According to DFT-PBEsol, ScIn3 (space group I4/mmm) (on the lattice of YIn3) has a phonon-limited basal-plane resistivity at room temperature of 21.14 μΩ·cm, a 300 K lattice-scattering resistivity along c of 18.96 μΩ·cm, a λ$_{ep}$ of 0.522 and an electron mean free path at room temperature of 5.733 nm. According to DFT (LDA), α-elemental tin (space group Fd-3m) has a volume of 33.7 Å³ per atom. Experiment gives it a volume of 34.19 Å³/atom (diffraction). According to hybrid DFT (HSE06), Ca2RhAgN (space group P4/mmm) (remark: without LO-TO splitting) has a highest Γ-point phonon frequency of 759 1/cm. According to hybrid DFT (HSE06), TaPt$_{2}$Ni (space group I-4m2) (remark: without LO-TO splitting) has a highest Γ-point phonon frequency of 209 1/cm. At the r2SCAN+D3(BJ)-ATM level, SrBiBO$_{4}$ (space group C2/m) shows a static dielectric constant κ of 27.8. According to r2SCANh, silicon(IV) sulfide (space group Pnnm) has a theoretical energy band gap of 1.63 eV. According to DFT-PBEsol, SrSc3Zn2 (space group P4/mmm) has a bulk resistivity at room temperature of 76.6 μΩ·cm. At the mBEEF level, NbMoAs$_{2}$ (space group P3m1) shows a mean density of states in a window of roughly ±0.2 eV centred on E$_{F}$ of 0.499 states/eV per atom. At the hybrid DFT (HSE06) level, BaZn$_{2}$InSn (space group I-4m2) shows a frequency of the lowest Γ-point optical mode (negative values denote imaginary frequencies) of 74.80 1/cm. At the BLYP level, Rb$_{2}$AuCl (space group R-3m) shows a directionally averaged hole effective mass (harmonic mean) of 3.148 m0. According to EAM (force field), Ti$_{3}$Co$_{2}$Cu (space group P4/mmm) (+3% biaxial strain in the (001) plane, other dimensions held) (remark: without LO-TO splitting) has a highest Γ-point phonon frequency of 240 1/cm. At the hybrid DFT (HSE06) level, InGa4As5 (space group R3m) shows a theoretical direct gap E$_{g}$,dir of 0.795 eV. In the lab, Ga0.8In0.2As (alloy, F-43m) shows a band gap of 1.13 eV (film, 300 K, direct; epitaxial single crystal on (100) GaAs, n = 1e17-1e18 cm-3, electroreflectance).